First-principles data

At the DFT (r2SCAN) level, tetragonal Sc₃AuIn₂ (P4/mmm) shows a mean atomic volume of 21.4 Å3/atom.
At the PET-OMat-S (machine-learned potential) level, wurtz-stannite Ag₂ZnSiS₄ (biaxial ε∥ = -2%, (001) plane) shows a mean atomic volume of 20.8 Å3/atom.
At the SevenNet-0 (machine-learned potential) level, orthorhombic Nb₈AsP₇ (Cmm2) (at 12 gigapascals) shows a mean atomic volume of 15.5 Å3/atom.
According to rMS-RPBEl, trigonal NbTa₄Mo (P3m1) has a mean atomic volume of 17.4 Å3/atom.
At the LAK level, tetragonal AlB₂N₃ (I4̄m2) (biaxial ε∥ = +0.75%, (110) plane) shows a mean atomic volume of 7.4 Å3/atom.
In experiments on unstrained TiIr3 (Pm-3m), the volume is 14.36 Å³/atom (diffraction). At the rev-vdW-DF2 level, L12 TiIr3 (Pm-3m) (+2% biaxial strain in the (001) plane) shows a mean atomic volume of 14.6 Å3/atom.
According to DFT (r2SCAN), cubic CaCu₅ (F4̄3m) has a mean atomic volume of 14.3 Å3/atom.
At the SevenNet-0 (machine-learned potential) level, NbPdAl (P63/mmc) shows a mean atomic volume of 16.1 Å3/atom.